Computed values

Hf2LaKO6 (P4/mmm), P = 3 GPa; HSE06@PBE; calculated electronic band gap: 5.28 eV
LaSbSc2O6 (R32), at 8 GPa; PBEsol; calculated electronic band gap: 1.05 eV
ordered Ta0.5Nb0.5S0.5Se1.5 (P3m1), +3% (0001) biaxial strain; r²SCAN; calculated electronic band gap: 0.00 eV
TiPbBa2O6 (Pmm2), -2.4% strain applied along the [100] axis; r²SCAN; calculated electronic band gap: 0.66 eV
Hg2STe (R3m); HSE06; calculated electronic band gap: 0.00 eV
ZrSnO3 (Pm-3m), Pmmm prior to relaxation; RPBE; calculated electronic band gap: 1.84 eV
ordered MgGe0.5Si0.5N2 (Pc); PBEsol; calculated electronic band gap: 3.41 eV
ordered Sn0.5Ge1.5SiN4 (Pm), +1.6% strain applied along the [010] axis; HSE06@PBE; calculated electronic band gap: 3.55 eV
cubic ZrO2 (Fm-3m), P = 3 GPa; HSE06@PBE; calculated electronic band gap: 5.37 eV [measured: ZrO2 (cubic fluorite, Fm-3m) at ambient pressure: band gap 5.8 eV (indirect)]
Pd6GeSi2 (P-6), -2.25% strain applied along the [0001] axis; PBE; calculated electronic band gap: 0.00 eV
Sr2MgOsO6 (Fm-3m), +6.75% shear strain between [110] and [001]; PBEsol; calculated electronic band gap: 0.00 eV
BiTh2N2 (I4/mmm); SCAN; calculated electronic band gap: 0.00 eV
cubic LaOF (F-43m); PBEsol; calculated electronic band gap: 4.77 eV
TaW2Mo (C2/m), C2/m order with 44% unlike pairs; LDA; calculated electronic band gap: 0.00 eV
alpha-PbO2-type SnO2; r²SCAN; calculated electronic band gap: 2.07 eV [measured: SnO2 (Pbcn): band gap 3.74 eV (film, optical transmission)]
PtSe (P63/mmc); vdW-DF-cx; calculated electronic band gap: 0.00 eV
HfZrO4 (P-4m2), -3% biaxial strain in the (001) plane; GW (G₀W₀@PBE); calculated electronic band gap: 5.96 eV
ordered Ge0.5Si2.5N4 (Pm), -2.4% (001) biaxial strain; HSE06@PBE; calculated electronic band gap: 5.60 eV
Hf3NbO8 (P-4m2), +2% biaxial strain in the (001) plane; PBE; calculated electronic band gap: 0.00 eV
WP (P-6m2), -3% (0001) biaxial strain; TPSS; calculated electronic band gap: 0.00 eV [measured: unstrained WP (B31, Pnma): band gap 0 eV (a metal, no gap)]
zinc-blende SnC; HSE06@PBE; calculated electronic band gap: 1.47 eV
Co2Ge (Pnma), -2% biaxial strain in the (010) plane; vdW-DF2; calculated electronic band gap: 0.00 eV [measured: unstrained Co2Ge (hexagonal, P63/mmc): band gap 0 eV (metallic, no gap)]
LiHV2O6 (R3); HSE03; calculated electronic band gap: 3.24 eV
ordered In0.5Ga0.5AlO3 (R3); HSE06@PBE; calculated electronic band gap: 4.63 eV